First-principles data

Pb8Sn7RuTe16 (Cm) by HSE06 → theoretical band gap 0.2 eV
manganese antimonate (P-31m) by HSE06 → theoretical band gap 2.9 eV; vs measured: MnSb2O6 (P321): band gap = 1.78 eV (nanostructure, photoacoustic spectroscopy)
ErAlGeO5 (Pbam) by HSE06 → density 6.92 g/cm³, energy above competing phases -11 meV/atom
Sc5Hf3N8 (R-3m) by r2SCAN → surface energy of the lowest termination of the easiest face at the N-rich limit 1.53 J/m², work function of the lowest termination of the easiest face at the N-rich limit 1.94 eV
Mg2HgCdSe4 (I-42m), (102) surface by r2SCAN+rVV10 → surface energy 0.5 J/m²
Mg2CdSe3 (Cmc21) by HSE06 → theoretical least direct gap 2.98 eV, theoretical band gap with spin-orbit coupling 2.85 eV
hafnium titanate(111) surface (P21212) by r2SCAN → surface energy 1.2 J/m²
Ca2MgSi2O7 (P-421m) by G0W0@r2SCAN → theoretical band gap by G0W0 7.75 eV; vs measured: optical gap = 7.0 eV (roughly, between 10 K and room temperature, from the excitation spectra of Eu²⁺)
KNaSmNbO5 (P4/nmm) by r2SCAN (remark: 4f levels left out) → theoretical band gap 3.9 eV
Sc5Ni4Si6 (Immm), interstitial Cl atom (Cl_i) by r2SCAN → binding energy of one added Cl atom -0.61 eV, volume that one added Cl atom takes up 22.3 Å³, change of the cell's net moment with one Cl atom added 0.00 μB
Hf2NiAl3(11-21) surface (P63/mmc) by r2SCAN → surface energy 2.0 J/m²
Ho2PdO4 (Cmce) by r2SCAN (remark: 4f moments left out) → magnetic moment 0.0 μB per atom